HSE06@PBE gives the (11-20) surface of Zn2SSe in P3m1 (3.8 Å film) a computed minimum direct energy gap of 3.951 eV. LDA predicts that the (010) surface plane of CoNiGeSi in P2_1/m (6.5 Å thick film) has a D(E) averaged from about 0.2 eV below to about 0.2 eV above E_F of 0.725 states/eV per atom. GGA-PBE gives the (100) surface plane of Fe2CoNi in I-4m2 (7.0 Å thick film) a magnetization M of 2.02 μB/atom. GGA-PBE gives the (11-20) surface plane of wurtzite BN (3.8 Å thick film) (remark: doubtful: it includes the strain energy of another functional's geometry) a surface energy per unit area of 2.48 J/m^2. LDA gives Cs2SnCl6 in I4/mmm a computed band-gap energy of 2.48 eV. In experiments on Cs2SnCl6 (cubic vacancy-ordered double perovskite, Fm-3m), the optical gap is 3.97 eV (powder, UV-visible reflectance/absorption). PET-MAD-S 1.6 (machine-learned potential) gives Bi incorporated on the Ta sublattice in TaTe4 in C2/c (1 out of 6) a ΔE_sub of 1.88 eV. r²SCAN gives a (0001)-cut slab of VSi2 (around 8 angstroms thick, outermost vanadium swapped out for tungsten) a D(E) averaged from about 0.2 eV below to about 0.2 eV above E_F of 0.492 states/eV per atom. PET-OMAD-S (machine-learned potential) gives Li2CdSnGe2 in R3m a compression modulus of 44 GPa. GGA-PBE predicts that neutral antisite Ti on the Nb sublattice in TiNbCN in P4/mmm (simulation box of 32 atoms) has a mean outward relaxation of the nearest neighbours around the defect of -0.026 Å and a largest displacement magnitude among host-lattice atoms of 0.028 Å. HSEsol gives Hf2SnPbSi4O16 in Imm2 a computed band-gap energy of 2.90 eV. PBE+rVV10L predicts that neutral H in an interstitial position in TeSe in C2 (36-atom supercell, Se-rich conditions) (remark: doubtful: it includes the strain energy of another functional's geometry) has a defect formation energy of 0.71 eV. r²SCAN gives the (11-20) surface of ZrTiC2 in R-3m (9.6 Å film) a D(E) averaged from about 0.2 eV below to about 0.2 eV above E_F of 0.258 states/eV per atom. HSE gives ScZnInO4 in R3m a computed widest band gap in the vicinity of the Fermi level of 3.423 eV and a computed HOMO-LUMO energy gap ΔE_HL of 3.423 eV. GGA-PBEsol predicts that the (0001) surface plane of Mo3Sn in P6_3/mmc (9.3 Å thick film) has an average distance from each atom to its closest neighbor of 2.663 Å, a film thickness measured between the outermost atomic centers of 7.613 Å and a minimum nearest-neighbour distance of 2.533 Å. PET-OMat-S (machine-learned potential) predicts that Pd2PtCo3O6 in C2/m has a mean atomic volume of 10.5 Å³/atom. GGA-PBE gives the (100) surface plane of Pb3STe2 in I4/mmm (6.7 Å thick film) a work function of 4.29 eV. GGA-PBE predicts that a neutral Ti vacancy in Hf3TiN4 in I4/mmm (32-atom cell) has a mean outward relaxation of the nearest neighbours around the defect of 0.091 Å and a largest displacement magnitude among host-lattice atoms of 0.096 Å. PET-OMat-S (machine-learned potential) gives the (10-10) surface plane of hcp Ni in P6_3/mmc (8.6 Å thick film) a surface energy per unit area of 2.05 J/m^2. In experiments on Ni (Fm-3m), the mean surface energy is 2.3 J/m². GGA-PBEsol gives the (110) surface plane of zinc blende CdS (4.2 Å thick film) a computed band-gap energy of 2.12 eV. Experiment gives bulk CdS (β, zincblende, F-43m) a band gap of 2.5 eV. r2SCAN+D3(BJ) predicts that a nanosheet of 4H-GaSe (thickness of 2 layers) has a cleaving energy of 0.26 J/m^2. HSEsol predicts that Se substituting for O (site 2 of 2) in Al2CO in Ima2 (1 in 8) has a computed widest band gap in the vicinity of the Fermi level of 0.584 eV and a computed HOMO-LUMO energy gap ΔE_HL of 0.584 eV. PW91 predicts that N substituting for C in LiC in Immm (1 in 16) (remark: doubtful: the moment doesn't fit the electron count, so bands are partly filled on this k-mesh) has a net μ_spin per cell of 0.775 μB and a maximum site-projected spin moment of 0.169 μB. vdW-DF gives a nanosheet of orthorhombic AgF2 (1-layer slab) a work function of 7.72 eV. LDA predicts that a nanosheet of Pt4Se3S3Te2 (remark: doubtful: it includes the strain energy of another functional's geometry) has an E_f of -0.36 eV/atom.